Calculated properties

With LDA, we obtain for TaNb3Se8 (P2/m) a formation energy of -0.70 eV per atom. With WC, we obtain for HgNa<sub>2</sub>O<sub>2</sub> (I4/mmm) ((001)-plane biaxial strain: +2.4%, cell clamped out of plane) an electron effective mass of 0.55 electron masses. With PBE+D3(BJ), we obtain for ordered In<sub>0.5</sub>Ga<sub>0.5</sub>As (P3m1) a volume of 25.9 Å³ per atom. With r²SCAN, we obtain for scandium sesquiselenide (Pnma) (biaxially strained by +2% in the (100) plane) a lattice constant a of 10.44 Å, a lattice constant b of 3.862 Å, a lattice constant c of 10.85 Å, a density of 4.967 g/cm³, a mean distance to the nearest neighbour of 2.764 Å and a shortest distance from Sc to its first shell of neighbours of 2.737 Å. Experimentally, unstrained Sc2Se3 (Sc2S3 type, orthorhombic, Fddd) has a density of 4.55 g/cm³ (298 K). With PBEsol, we obtain for Sr<sub>2</sub>BaO<sub>3</sub> (P-3m1) a formation energy of -2.75 eV per atom. With rev-vdW-DF2, we obtain for an isolated sheet of gallium monotelluride (biaxial strain ε<sub>∥</sub> = -0.75%) an electron effective mass of 0.28 electron masses. With PBEsol, we obtain for SrTiO3 (R3m) a volume of 11.9 Å³ per atom. When SrTiO3 (Pm-3m) is measured, the volume is 11.91 Å³/atom (diffraction). Calculations on cubic barium zirconium oxide (uniaxially strained by +1% along [111]) with PBE yield an energy relative to the unstrained cell of 0.926 meV/atom and a uniaxial stress, positive in tension of 2.114 GPa.